Calculated properties

AgNO2 (silver nitrite) (C2) / HSE06 / calculated band-gap energy: 2.75 eV
SiP (silicon phosphide) (P-3m1) / HSE06 / calculated band-gap energy: 1.11 eV [experiment: SiP (Cmc21): band gap 1.71 eV]
Co5Zn4 (I4/mmm) / r²SCAN / calculated band-gap energy: 0.00 eV
C16H32N4O8S2 (P-1) / HSE06 / calculated band-gap energy: 4.09 eV
CdZnS2 (P-4m2) / HSE06 / calculated band-gap energy: 2.54 eV
AgReO2F4 (P-42_1m) / HSE06 / calculated band-gap energy: 3.39 eV
YSCl (Pmmn) / HSE06 / calculated band-gap energy: 3.90 eV
KCr5Te6Se2 (C2/m) / HSE06 / calculated band-gap energy: 0.00 eV
YCoSi2 (Cmcm) / r²SCAN / calculated band-gap energy: 0.00 eV
CrGeS3 (P2_1/m) / HSE06 / calculated band-gap energy: 0.43 eV
MgCoMn3O8 (C2/m) / HSE06 / calculated band-gap energy: 2.58 eV
ZnBeSi2O6 (Ibam) / HSE06 / calculated band-gap energy: 6.00 eV
La2AlSi (Amm2) / r²SCAN / calculated band-gap energy: 0.00 eV
MnOCl3 (P4_2/mnm) / r2SCAN+U+rVV10 / calculated band-gap energy: 0.00 eV
VFeCo2 (R-3m) / r²SCAN / calculated band-gap energy: 0.00 eV
CaPtGa (P6_3/mmc) / r²SCAN / calculated band-gap energy: 0.00 eV